Computed values

Formula, Space group, Method, Result, expt.
Cs₂PbCdF₆, "Fm3̄m, cubic", HSE, calculated direct gap Eg^dir 5.99 eV, -
Hg₂GeSe₄, "I4̄, tetragonal", HSEsol, calculated direct gap Eg^dir 1.21 eV; D_calc 7.20 g cm⁻³; energy above the lowest-energy combination of other phases -15 meV/atom, "band gap 1.17 eV (low-temperature tetragonal), density 7.231 g/cm³ (low-temperature tetragonal, calculated from lattice parameters, X-ray)"
ordered Sr₀.₅Ca₀.₅Zn₂, "Imm2, orthorhombic", r²SCAN, magnetization M 0.00 μ_B/atom, -
LiCa₂Zn, "Amm2, orthorhombic", r²SCAN, calculated energy gap 0.00 eV, -
ScHfSi₂, "Amm2, orthorhombic", r²SCAN, bulk modulus K 132 GPa, -
TiVF₆, "P312, trigonal", "r2SCAN+U fit to orders, mean field", MFA Curie temperature from a fit to different magnetic orderings 113 K, -
PCl9, Imm2, r2SCAN+D4, volume per atom 27.7 Å3/atom, -
LiV₂CrH₆, "C2/m, monoclinic", r²SCAN, volume per atom 7.3 Å3/atom, -
zircon-type GdCrO₄, -, GGA-PBE, max. atomic moment 6.79 μ_B; magnetisation μ0M 0.84 T; magnitude of the spin polarisation P at the Fermi energy 100 %; energetic preference for ferromagnetism over the lowest-lying alternative ordering -12 meV per magnetic atom, "ordered moment 6.8 μB (for Gd, 2 K, neutron powder diffraction), saturation moment per atom 1.312 μB (powder, 4 K, SQUID magnetometry at 9 T)"
RbZrS₂, "R3̄m, rhombohedral", r2SCAN+rVV10, volume per atom 23.4 Å3/atom, -
TlMn₃GaO₈, "R3̄m, rhombohedral", r2SCAN+rVV10, magnetization M 0.00 μ_B/atom, -
ordered K₀.₅Na₀.₅Si, "C2/c, monoclinic", HSE, calculated direct gap Eg^dir 1.79 eV, -
Fe₂O(AsO₄), "I4₁md, tetragonal", r2SCAN+U, max. atomic moment 3.79 μ_B; magnetisation μ0M 0.00 T; energetic preference for ferromagnetism over the lowest-lying alternative ordering -40 meV per magnetic atom, -
MgAl2H8, P2, derived from G0W0 with the Bethe-Salpeter equation (from r2SCAN), calculated absolute offset of the optical energy gap from 5.2 eV 0.27 eV, -
CaRuO₃, "Pnma, orthorhombic", r²SCAN, max. atomic moment 1.14 μ_B; magnetisation μ0M 0.41 T; magnitude of the spin polarisation P at the Fermi energy 100 %; energetic preference for ferromagnetism over the lowest-lying alternative ordering 16.1 meV per magnetic atom, -
FeCr₂Te₄, "C2/m, monoclinic", GGA-PBE, volume per atom 22.8 Å3/atom, -
Nb₂Co₄AlSi, "P4/mmm, tetragonal", r²SCAN, E_f -0.43 eV/atom, -
GdIn4Te5, I4/m, r2SCAN+rVV10, D_calc 6.67 g cm⁻³; energy above the lowest-energy combination of other phases 74 meV/atom; cohesive energy (E_coh) 3.38 eV/atom; DOS(EF) 0.37 per eV per atom, -
LiMn2F5, Cmcm, r2SCAN+U, magnetization M 0.00 μ_B/atom, -
xenotime YbPO₄, -, r²SCAN, D_calc 6.39 g cm⁻³; energy above the lowest-energy combination of other phases -162 meV/atom; cohesive energy (E_coh) 5.87 eV/atom, -
YAg₃O, "P4/nmm, tetragonal", r²SCAN, volume per atom 18.6 Å3/atom, -
Na₂ZrCl₆, "P321, trigonal", r²SCAN, volume per atom 26.6 Å3/atom, -
V₂B₃, "Cmcm, orthorhombic", r²SCAN, bulk modulus K 294 GPa, -
CsNi₂As₂, "I4/mmm, tetragonal", r²SCAN, D_calc 5.80 g cm⁻³; energy above the lowest-energy combination of other phases 21 meV/atom; cohesive energy (E_coh) 3.60 eV/atom; DOS(EF) 0.48 per eV per atom, -